DFT results

GGA-PBEsol gives PtNi2 (P-3m1) a net moment of 0.54 μB/atom. MACE-MPA-0 (machine-learned potential) gives tetragonal TaSnC2 (P-4m2, no. 115) a bulk modulus of 114 GPa. r²SCAN predicts that tetragonal SrP2 (I4/mmm, no. 139) has a volume of 25.4 Å³/atom. DFT-LDA gives orthorhombic Cu2NiSn (Cmcm, no. 63) a density of states within about 0.2 eV of the Fermi level of 0.420 states/eV per atom. GGA-PBEsol predicts that tetragonal SnSiO4 (I4_1/a, no. 88) has a volume of 10.2 Å³/atom. In the lab, SrTiO3 (Pm-3m) shows a band gap of 3.2 eV (cubic perovskite). GW (G0W0 from PBE) gives cubic strontium titanium oxide (started as Pmmm) a calculated band gap of 3.30 eV. SevenNet-0 (machine-learned potential) predicts that tetragonal Ba2SnPbO6 (P4/mmm, no. 123) (at 12 GPa) has a volume of 14.3 Å³/atom. DFT-LDA gives rhombohedral KSbS2 (R-3m, no. 166) a mean electron mass of 0.23 m_e. rev-vdW-DF2 gives NiPSe3 (R3) a net moment of 0.00 μB/atom. rev-vdW-DF2 predicts that hexagonal dicobalt silicide (Co2Si) (P6_3/mmc, no. 194) has a density of states within about 0.2 eV of the Fermi level of 0.897 states/eV per atom. GGA-PBEsol gives 2H-gallium(III) antimonide a volume of 28.5 Å³/atom. PET-OMat-S (machine-learned potential) predicts that InGaO3 (P63/mmc) (remark: without LO-TO splitting) has a top optical phonon of 626 cm-1. SevenNet-0+D3(BJ) (machine-learned potential) gives trigonal MgCd2ZnSe4 (P3m1, no. 156) a lowest optical phonon at the zone centre (negative if imaginary) of 26.10 cm⁻¹. GGA-PBEsol predicts that tetragonal CsN2 (I4/mmm, no. 139) (on the lattice of CsO2) has a calculated band gap of 0.00 eV. When unstrained HfSiO4 (I41/amd) is measured, the volume is 10.73 Å³/atom (diffraction). GGA-PBE gives orthorhombic hafnium orthosilicate (HfSiO4) (Cmmm, no. 65) (+2.4% biaxial strain in the (001) plane) a volume of 10.8 Å³/atom. Experiment gives unstrained Li2CoCl4 (Cmmm) a saturation moment per atom of 0.34 μB (powder, in a saturating field, 2.5 K, SQUID magnetisation at 70 kOe). GGA-PBEsol gives orthorhombic Li2CoCl4 (Cmmm, no. 65) (-4.5% biaxial strain in the (001) plane, other dimensions held) a net moment of 0.43 μB/atom. PW91 gives HfTaSi (Pnma) a density of states within about 0.4 eV of the Fermi level of 0.505 states/eV per atom. DFT-LDA predicts that CoNiGe2Si2 (R-3m) has a calculated band gap of 0.00 eV. DFT-LDA predicts that tetragonal Sn2CdO3 (P4/nmm, no. 129) (on the lattice of Sn2ZnO3) has a density of states within about 0.4 eV of the Fermi level of 0.196 states/eV per atom. mBJ predicts that SnGeO2 (P4/nmm) has a calculated band gap of 1.43 eV. As measured, unstrained BaTiO3 (P4mm) has a smallest direct gap of 3.05 eV (298 K, optical absorption). GLLB-SC predicts that tetragonal perovskite barium titanium oxide (-1% uniaxial strain along [100]) has a calculated smallest direct gap of 4.107 eV. EAM (force field) gives monoclinic AgCu4 (C2/m, no. 12) (+1% biaxial strain in the (100) plane) a volume of 13.1 Å³/atom. r²SCAN gives Zn5S4Se (I-4m2) (-1.2% biaxial strain in the (001) plane) a mean electron mass of 0.18 m_e. GGA-PBEsol predicts that orthorhombic HfZr2TiS8 (Pmm2, no. 25) has an energy of formation of -1.25 eV/atom. PET-OMat-S (machine-learned potential) gives rhombohedral Sc2InAlN4 (R-3m, no. 166) an elastic constant C44 of 92.16 GPa, a Poisson's ratio (Hill average) of 0.266, a longitudinal speed of sound in a polycrystal of 7.955 km/s, a transverse speed of sound in a polycrystal of 4.493 km/s and an elastic Debye temperature of 666.4 K. SevenNet-0 (machine-learned potential) predicts that LiNi3Cu3Sn (Amm2) (-1.6% biaxial strain in the (100) plane) has an energy relative to the unstrained cell of 4.420 meV/atom and a mean in-plane stress, positive in tension of -3.757 GPa. PET-OMat-S (machine-learned potential) predicts that trigonal In2B2N3P (P3m1, no. 156) has a lowest optical phonon at the zone centre (negative if imaginary) of -219.7 cm⁻¹. PET-MAD-S 1.6+D3(BJ) (machine-learned potential) gives tetragonal NaLiSe (P4/nmm, no. 129) a bulk modulus of 31 GPa. SevenNet-0 (machine-learned potential) predicts that BaSrZr2O6 (P4/mmm) (-1.5% biaxial strain in the (001) plane) has a volume of 14.8 Å³/atom. When unstrained MoN (P63mc) is measured, the band gap is 0 eV (a metal, no gap). GGA-PBE predicts that δ3-molybdenum mononitride (+1.5% biaxial strain in the (0001) plane, other dimensions held) has a calculated band gap of 0.00 eV. r²SCAN gives orthorhombic Hf4CN3 (Cmmm, no. 65) (-1% biaxial strain in the (001) plane) a density of states within about 0.2 eV of the Fermi level of 0.256 states/eV per atom. PET-OMat-S (machine-learned potential) gives rhombohedral Ge3Si3N8 (R3, no. 146) an elastic constant C44 of 108.2 GPa, a Poisson's ratio (Hill average) of 0.263, a Vickers hardness (empirical estimate) of 18.39 GPa, a longitudinal speed of sound in a polycrystal of 9.078 km/s, a transverse speed of sound in a polycrystal of 5.144 km/s and an elastic Debye temperature of 773.5 K.